In the lab, Sr(NO3)2 (Pa-3) shows a volume of 13.09 Å³/atom (diffraction). cubic Sr(NO3)2 in #205 was studied in HSE06, where its volume per atom equals 13.4 Å³/atom.